Simulation summary

## rhombohedral MnSc2MgO6 [R-3]
HSE06 results
V/N: 11 Å³ per atom

## tetragonal CuAgSb [I4/mmm]
r²SCAN results
V/N: 19 Å³ per atom

## tetragonal Cu2Yb [I4_1/amd]
r²SCAN results
V/N: 16 Å³ per atom
lab value: Cu2Yb (Imma): volume 18.22 Å³/atom (diffraction)

## monoclinic Sn5PbSe5S [Cm]
PBEsol results
V/N: 26 Å³ per atom

## Y2Se3 [R-3c]
r²SCAN results
V/N: 29 Å³ per atom

## monoclinic PtCoIr2Ge4Si4 [P2/m]
r²SCAN results
V/N: 16 Å³ per atom

## Ru2Ni [Cmcm]
PBEsol results
V/N: 12 Å³ per atom

## monoclinic Ga3V4Ta4Ge [P2/m]
PET-OMat-S (machine-learned potential) results
V/N: 15 Å³ per atom